Computed values

1. Ga<sub>2</sub>ZnIr<sub>3</sub> (P4/mmm, No. 123), (110) surface, 8.5 Å film: HSE06 (remark: doubtful: it includes the strain energy of another functional's geometry) E<sub>surf</sub> 1.99 J/m²
2. Hg<sub>2</sub>Cd<sub>4</sub>Se<sub>5</sub>Te (Cm, No. 8): r²SCAN (remark: doubtful: the gap is so narrow that the bands may be inverted) effective mass of electrons 0.04 m_0
3. AuPdCa<sub>2</sub> (P2<sub>1</sub>/m, No. 11): HSE06 computed VBM–CBM gap 0.00 eV
4. hexagonal lanthanum(III) bromide (P6<sub>3</sub>/m, No. 176), Se<sub>Br</sub> center, 1 in 18: GW (G₀W₀@r2SCAN) computed widest band gap in the vicinity of the Fermi level 2.983 eV, computed energy separation between the highest filled and lowest empty states 2.175 eV [measured: undoped LaBr3 (P63/m): band gap 5.9 eV]
5. Cd<sub>5</sub>MgTe<sub>6</sub> (Cm, No. 8), (010) surface, 13.7 Å film: HSE06 computed min. direct gap 2.204 eV
6. Mo<sub>5</sub>Nb<sub>2</sub>Ta (I4/mmm, No. 139): PBEsol lowest q = 0 optical phonon frequency ν<sub>opt</sub> (minus sign if imaginary) 131.2 cm-1
7. Nb6MnRh (Pm-3), neutral Rh-on-Nb antisite, 32-atom cell: PBEsol (remark: doubtful) density of states within about 0.4 eV of the Fermi energy 0.941 states/eV per atom, spin polarization ratio near the Fermi energy -1.77 %, total magnetic moment per cell 0.514 Bohr magnetons, max. atomic spin moment m<sub>s</sub> 0.949 Bohr magnetons
8. MoTiSe<sub>4</sub> (C2/m, No. 12), freestanding sheet, 1 layer: r2SCAN+rVV10 cleaving energy 0.37 J/m²
9. Ca2Hf3O8 (C2/m), (110) surface, 5.5 Å film: PBEsol ionization potential 5.95 eV
10. MoFr<sub>2</sub>OCl<sub>5</sub> (I4mm, No. 107), Vac<sub>O</sub><sup>0</sup> center, 36-atom cell: r²SCAN total magnetic moment per cell 6 Bohr magnetons, max. atomic spin moment m<sub>s</sub> 2.138 Bohr magnetons
11. LiScTl2F6 (Fm-3m), neutral Tl interstitial, 40-atom cell: r²SCAN computed widest band gap in the vicinity of the Fermi level 3.324 eV, computed energy separation between the highest filled and lowest empty states 0.000 eV
12. Ga<sub>4</sub>InAsSb<sub>4</sub> (Imm2, No. 44): BEEF-vdW (remark: doubtful: it includes the strain energy of another functional's geometry) heat of formation -0.16 eV per atom